DFT results

With r²SCAN+D3(BJ), we obtain for C<sub>9</sub>H<sub>6</sub>CrO<sub>3</sub> (benchrotrene) in P2<sub>1</sub>/m (at 2 GPa) a calculated band gap of 3.29 eV.
With PBE0-1/3, we obtain for Cu4InGaAl2S8 in Amm2 (+1% uniaxial strain along [100]) a calculated band gap of 3.31 eV.
Calculations on Sn<sub>3</sub>InN (tin indium nitride) in Pm-3m with DFT-HSE06 yield a calculated band gap of 0.00 eV.
With r²SCAN+D4, we obtain for LiGaSe<sub>2</sub> (lithium selenogallate) in P-4m2 a calculated band gap of 1.85 eV. When LiGaSe2 (Pna21) is measured, the band gap is 3.13 eV (295 K, optical transmittance).
With DFT-HSE06, we obtain for ZnGa2SiO6 in P-6m2 (at 4 GPa) a calculated band gap of 0.34 eV.
Calculations on BaSrIrO<sub>4</sub> (barium strontium iridium oxide) in Cmcm with mBEEF yield a calculated band gap of 0.00 eV.
Calculations on BaSrPb<sub>2</sub>Se<sub>4</sub> (barium strontium lead selenide) in P2/m with DFT-PBEsol yield a calculated band gap of 1.36 eV.
Calculations on the Ta-Rh-Al compound TaRh<sub>2</sub>Al in P4/mmm (-2% uniaxial strain along [110]) with DFT-r2SCAN yield a calculated band gap of 0.00 eV.
With DD-RSH-CAM, we obtain for C<sub>2</sub>H<sub>6</sub>N<sub>10</sub>O<sub>2</sub> in P-1 (at 4 GPa) a calculated band gap of 5.71 eV.
Calculations on Li<sub>2</sub>Si<sub>3</sub>O<sub>7</sub> (lithium trisilicate) in Pbcm with DFT-HSE06 yield a calculated band gap of 7.18 eV.
With DFT-HSE06, we obtain for Sr<sub>2</sub>CdSb<sub>2</sub> (strontium cadmium antimonide) in Cmc2<sub>1</sub> (on the lattice of Ba2CdSb2) a calculated band gap of 0.97 eV.
Calculations on tetragonal barium tungsten oxide (-3.6% uniaxial strain along [001]) with mBEEF yield a calculated band gap of 5.14 eV.